When PbGe3Si14C2 (Pm) (+2% biaxial strain in the (100) plane) is calculated with r²SCAN, the energy relative to the unstrained cell is 10.02 meV/atom and the mean in-plane stress, positive in tension is 4.063 GPa.
When rhombohedral yttrium oxide chloride is calculated with PET-OMAD-S+D3(BJ) (machine-learned potential), the volume is 18.2 Å³ per atom. In experiments on YOCl (P4/nmm), the volume is 16.75 Å³/atom (diffraction).
When cadmium(II) fluoride (Pnma, #62) (biaxial ε_∥ = +3%, (010) plane) is calculated with HSE, the computed smallest direct gap is 4.904 eV, the energy relative to the unstrained cell is 8.543 meV/atom and the mean in-plane stress, positive in tension is 3.731 GPa. Measurements on unstrained CdF2 (Fm-3m) find a smallest direct gap of 8.7 eV.
When CuPPt5 (P4/mmm, #123) (biaxial ε_∥ = -0.75%, (001) plane) is calculated with PET-MAD-S 1.6 (machine-learned potential), the volume is 14.7 Å³ per atom.